MgZrZn in P4/nmm, tetragonal by r2SCAN+SOC -> V/N 19.5 Å3/atom
MoSbF6 in R-3, rhombohedral by r2SCAN meta-GGA -> magnetic moment per atom 0.38 Bohr magnetons per atom
Cu2AuSn2 in P3m1 by r2SCAN+SOC -> V/N 18.5 Å3/atom
gamma′-trinickel aluminide, (110) plane strained biaxially by +3.6%, remaining dimensions unchanged by WC (remark: doubtful: the smearing may have much effect on the result) -> spin polarization around the Fermi energy -41.86 %, largest atomic spin magnetic moment 0.259 μ_B [experimental value: unstrained Ni3Al (cubic Cu3Au type (L1_2), Pm-3m): ordered moment = 0.075 μB (for Ni, magnetisation)]
Na2CaHfTe4 in P2/m, monoclinic, P = 4 GPa by HSE06 hybrid DFT -> a 7.387 angstrom, lattice parameter b 4.185 angstrom, lattice constant c 7.514 angstrom, crystallographic density D_x 5.828 g/cm³, mean nearest-neighbor separation 2.947 angstrom, shortest bond length from Hf to its first coordination sphere 2.858 angstrom
ordered Cd0.5Hg0.25Zn0.25Se in P-4m2, tetragonal by GAM -> E_f -0.41 eV atom⁻¹
aluminum monoxycarbide in P-4m2, tetragonal by PBE0-1/3 -> calculated band gap 3.26 eV
Cu2CdSiS2Te2 in Fmm2, orthorhombic by DFT (PBEsol) -> bulk elastic modulus 66 GPa
Hf2Zr4TiVN4 in Imm2, orthorhombic by MACE-MPA-0 (machine-learned potential) (remark: doubtful: the cell and its end members may not have kept one structure) -> HfZr2TiN2–HfZr2VN2 mixing energy (Amm2 endmembers as reference) 6.830 meV/atom
BaTl2 in Imma, orthorhombic by r2SCAN meta-GGA -> V/N 34.3 Å3/atom
Cd3Hg2S4Te in R3m by AM05 -> V/N 27.2 Å3/atom
TaTiC2 in Pmmn, orthorhombic by r2SCAN meta-GGA -> electron-phonon coupling parameter 0.518, average distance an electron travels between collisions at 300 K 6.378 nm